First-principles data

Q: What does hybrid DFT (HSE06) give for Ga2TcCl6 [Fm-3m]?
A: The calculated minimum direct band gap is 3.16 eV.

Task: estimate the hybrid DFT (HSE06) result for Ga3SiCN3 [Pm].
Answer: calculated minimum direct band gap 3.85 eV

Task: estimate the hybrid DFT (HSE06) result for Lu6WO12 [R-3].
Answer: calculated minimum direct band gap 4.59 eV, density 9.68 g/cm^3 and E_hull (compound itself excluded from the hull) -8 meV per atom

Q: What does hybrid DFT (HSE06) give for 2H beta-gallium monoselenide?
A: The calculated minimum direct band gap is 1.71 eV.
Experiment gives it a smallest direct gap of 1.97 eV (powder, diffuse reflectance).

Q: What does hybrid DFT (HSE06) give for karrooite (magnesium dititanate)?
A: The calculated minimum direct band gap is 4.54 eV.
Experiment gives it a band gap of 3.6 eV (298 K).

Task: estimate the hybrid DFT (HSE06) result for Cu3AsS4 [Pmn21].
Answer: calculated minimum direct band gap 1.29 eV, calculated Eg (with SOC) 1.29 eV, density 4.43 g/cm^3 and E_hull (compound itself excluded from the hull) -34 meV per atom
As measured, it has a smallest direct gap of 1.44 eV (optical and photocurrent spectra), a band gap of 1.24 eV and a density of 4.37 g/cm³ (enargite).

Task: estimate the hybrid DFT (HSE06) result for CaTiGeO5 [C2/c].
Answer: calculated minimum direct band gap 4.53 eV and calculated Eg (with SOC) 4.48 eV

Task: estimate the hybrid DFT (HSE06) result for LaPtBr [P213].
Answer: calculated minimum direct band gap 2.90 eV

Q: What does DFT (r2SCAN) give for K2TeO3 (potassium tellurate(IV)) [P-3]?
A: The calculated minimum direct band gap is 4.13 eV.

Task: estimate the hybrid DFT (HSE06) result for Pt2SeS [P-4m2].
Answer: calculated minimum direct band gap 1.47 eV

Q: What does hybrid DFT (HSE06) give for FeSb3O7 [C2221]?
A: The calculated minimum direct band gap is 0.53 eV.

Q: What does hybrid DFT (HSE06) give for CsHg2Br4 [P1]?
A: The calculated minimum direct band gap is 3.21 eV.

Task: estimate the hybrid DFT (HSE06) result for SrRh2O4 [Pnma].
Answer: calculated minimum direct band gap 2.48 eV

Q: What does hybrid DFT (HSE06) give for CuMg2GaS4 [I-42m]?
A: The calculated minimum direct band gap is 2.98 eV, the density is 3.09 g/cm^3 and the E_hull (compound itself excluded from the hull) is 25 meV per atom.

Q: What does hybrid DFT (HSE06) give for CdAlBiTe [Pmn21]?
A: The calculated minimum direct band gap is 0.76 eV and the calculated Eg (with SOC) is 0.32 eV.

Q: What does hybrid DFT (HSE06) give for Na2Ti3O7-type lithium trititanate?
A: The calculated minimum direct band gap is 4.89 eV, the density is 3.44 g/cm^3 and the E_hull (compound itself excluded from the hull) is 16 meV per atom.